Formula  Space group  System  Theory  Calculated minimum direct energy gap [eV]  measured
Ge2Sb4Se3Te5  Cm  -  HSE06@PBE  0.682  -
ZrTiO4(100)  I-4m2  5.9 Å film  HSE06  4.383  bulk ZrTiO4 (alloy, Pbcn): band gap = 3.65 eV (diffuse reflectance at room temperature)
GaAl2PAs2(100)  I-4m2  8.0 Å film  HSE06@PBE  2.303  -
SnGeS2  Pmc21  two-dimensional crystal, 3 layers  HSE06@PBE  1.432  -
W2Se3Te  Pmc21  -  HSE06@PBE  1.372  -
In3NAsSb(11-20)  P3m1  6.3 Å film  GGA-PBE  0.497  -
SiCO4  C2221  -  HSE06  8.375  -
AgTlTe(010)  Pnma  9.7 Å film  HSE06@PBE  1.566  -
LiSbSe2  P21/m  (010) surface, 8.6 Å film  HSE06@PBE  0.964  -
Al5InAs6  Cm  (010) surface, 12.2 Å film  r²SCAN  1.832  -
AlIn3Se4  P1  sheet, 2 layers  PBE0@PBE  3.074  -
GeSb2Se2Te2  R3m  two-dimensional crystal, 2 layers  HSE06  0.338  -
CaZrS3  Pnma  -  LDA  0.354  -
CaMgF4(010)  Cmmm  3.6 Å film  LAK  4.502  -
rock-salt CdS(001)  -  8.1 Å film  HSE06  2.542  bulk CdS (wurtzite, P63mc): band gap = 2.41 eV (direct)
InGaSe2  R3m  two-dimensional crystal, 1 layer  PBEsol+D3  1.608  -
zinc-blende SiGe(110)  -  9.8 Å film, hydrogen-capped  GLLB-SC  1.700  -
wurtzite AlN  P63mc  (11-20) surface, 4.7 Å film  HSE06@PBE  3.237  bulk AlN (wurtzite, P63mc): band gap = 6.2 eV (300 K, direct)
In2AlAs2Sb  Imm2  (010) surface, 6.5 Å film  HSE06  1.206  -
Sn2AsBr  Pmn21  sheet, 1 layer  SCAN  1.059  -
SnPbSTe  R3m  -  LDA  0.217  -
zinc-blende GaP  F-43m  (110) surface, 17.3 Å film  PBE0@PBE  3.060  bulk GaP (F-43m): smallest direct gap = 2.76 eV (300 K)
WSSe  P-3m1  sheet, 1 layer  GGA-PBEsol  1.851  WSSe (alloy, P63/mmc): optical gap = 1.77 eV (1 layer, micro-photoluminescence peak)
KBiS2(11-20)  R-3m  8.2 Å film  GGA-PBEsol  2.054  bulk KBiS2 (alloy, Fm-3m): band gap = 1.23 eV (diffuse reflectance)